Simulation summary

* monoclinic ordered ZnS0.5Se0.5 [Cm], +1% biaxial strain in (100), no Poisson relaxation: DFT (PBEsol) average nearest-neighbor distance 2.364 angstrom, shortest Zn–X distance (X in the first shell) 2.333 angstrom, longest Zn–neighbour distance in the first coordination sphere 2.459 angstrom
* rhombohedral Mo11Fe2Ni13 [R-3m]: DFT (PBE) net spin moment 0.18 μB per atom
* trigonal W2ReO9 [P-3m1]: PET-OMAD-S (machine-learned potential) C44 212.7 GPa, ν_H 0.277, speed of sound (longitudinal, polycrystalline) 7.530 km/s, transverse acoustic velocity v_T in polycrystalline form 4.181 km/s, Debye temperature from elastic constants 581.1 K
* rhombohedral InAlO3 [R32], lattice fixed to that of InGaO3: HSE06 hybrid DFT calculated direct gap E_g,dir 4.012 eV
* cubic CdF2: GW (G0W0@PBE) calculated E_gap 5.57 eV; vs experiment: band gap = 7.8 eV (an indirect gap, at an unstated temperature)
* monoclinic AlZrTaC3 [C2/c]: DFT (PBE) ΔE_f -0.36 eV/atom
* Hf2TiS6 [P-3m1], +1.6% biaxial strain in the (0001) plane, other dimensions held: optB88-vdW (remark: doubtful) m_e* 1.04 m_e
* hexagonal La2O3 [P-3m1], +2.25% biaxial strain in the (0001) plane, other dimensions held: r2SCAN meta-GGA calculated direct gap E_g,dir 4.388 eV; vs experiment: La2O3 (C-form, Ia-3): optical gap = 5.6 eV (film, onset of strong absorption, UV absorption edge)
* cubic AlSb, +1.5% isotropic strain within the (111) plane: GW (G0W0@PBE) calculated direct gap E_g,dir 1.890 eV; vs experiment: unstrained AlSb (F-43m): smallest direct gap = 2.22 eV (300 K)
* orthorhombic Fe2CoPt2Ru3 [Pmm2], lattice fixed to that of Fe2CoPt2Ni3: DFT (PBEsol) (remark: doubtful) mean density of states in a window of roughly ±0.2 eV centred on E_F 1.173 states/eV per atom
* hcp Zr: r2SCAN meta-GGA mean density of states in a window of roughly ±0.2 eV centred on E_F 0.845 states/eV per atom
* monoclinic HfSi3O8 [C2]: MACE-MPA-0 (machine-learned potential) ΔE_f -3.08 eV/atom
* rhombohedral Ta3CN2 [R32]: DFT-LDA (remark: doubtful) ΔE_f -1.16 eV/atom
* Mo3NbS5Se3 [P3m1]: rev-vdW-DF2 average volume per atom 19.1 Å3/atom
* orthorhombic Ba4SrZr5O15 [Cmmm]: r2SCAN+rVV10 m_e* 0.51 m_e
* tetragonal FeO [P4_2/mmc]: DFT (PBE) (remark: not the ground state) net spin moment 1.07 μB per atom
* SnS2, freestanding sheet, under an in-plane biaxial strain of +0.75%: HSE06@PBE electron affinity 5.07 eV
* cubic Fe [Im-3m], -0.8% isotropic strain within the (001) plane: DFT-LDA average volume per atom 10.3 Å3/atom; vs experiment: unstrained Fe (Im-3m): volume = 11.77 Å³/atom (300 K, diffraction)
* orthorhombic ScTaGe4 [F222]: PET-OMat-S (machine-learned potential) average volume per atom 17.3 Å3/atom
* Hf2ZrTi2S10, freestanding sheet, uniaxial strain ε_yy = +0.5%, y in-plane and ⊥ shortest lattice vector: DFT (PBEsol) electron affinity 5.55 eV
* rhombohedral K4ZnP2 [R-3m], +1.5% isotropic strain within the (0001) plane: DFT (PBEsol) strain component in the direction normal to (0001) -0.508 %
* monoclinic ordered Ga1.5Al0.5O3 [Cm], under an applied pressure of 5 GPa: DFT (PBE) a-axis lattice constant 12.15 angstrom, cell parameter along the b axis 3.013 angstrom, lattice constant c 5.794 angstrom, D_calc 5.360 g/cm^3, average nearest-neighbor distance 1.863 angstrom, shortest Ga–X distance (X in the first shell) 1.840 angstrom
* trigonal ZrHf2S4Se2 [P3m1]: r2SCAN+rVV10 m_e* 0.55 m_e
* tetragonal NiCoRuAl3 [P4mm]: DFT (PBE) average volume per atom 12.5 Å3/atom
* orthorhombic ordered PtIn1.5Al0.5 [Cmmm], -4.5% isotropic strain within the (001) plane: DFT (PBEsol) a-axis lattice constant 8.459 angstrom, cell parameter along the b axis 11.97 angstrom, lattice constant c 4.631 angstrom, D_calc 10.78 g/cm^3, average nearest-neighbor distance 2.593 angstrom, shortest Pt–X distance (X in the first shell) 2.504 angstrom
* CaF2-type NiSi2: RPBE+SOC mean density of states in a window of roughly ±0.2 eV centred on E_F 0.296 states/eV per atom, mean Fermi velocity ⟨v_F⟩ 6.561 10⁵ m/s
* 8H-SiC [P6_3mc], relaxed from P63mc polymorph 1: PET-OMat-S (machine-learned potential) average volume per atom 10.5 Å3/atom; vs experiment: volume = 10.34 Å³/atom (8-layer polytype, diffraction)
* tetragonal KInHf2O6 [P4/mmm]: DFT (PBEsol) softest optical mode frequency at q = 0 (negative if unstable) -239.7 cm^-1
* rhombohedral Hg4BeSeTe4 [R3m]: PET-OMAD-S (machine-learned potential) compression modulus 45 GPa
* NaCl-type SnSb, +1% [001] uniaxial strain, lateral dimensions fixed: DFT (PBEsol) mean density of states in a window of roughly ±0.2 eV centred on E_F 0.455 states/eV per atom, mean Fermi velocity ⟨v_F⟩ 13.43 10⁵ m/s, E(ε) − E(0) 1.271 meV per atom, uniaxial stress σ (positive in tension) 1.378 GPa
* orthorhombic GaAl2B3N6 [Amm2], under an applied pressure of 3 GPa: PBE+D3(BJ) average volume per atom 10.6 Å3/atom
* anti-Ruddlesden-Popper Ca4Sb2O [I4/mmm]: PBE+D4 calculated E_gap 0.89 eV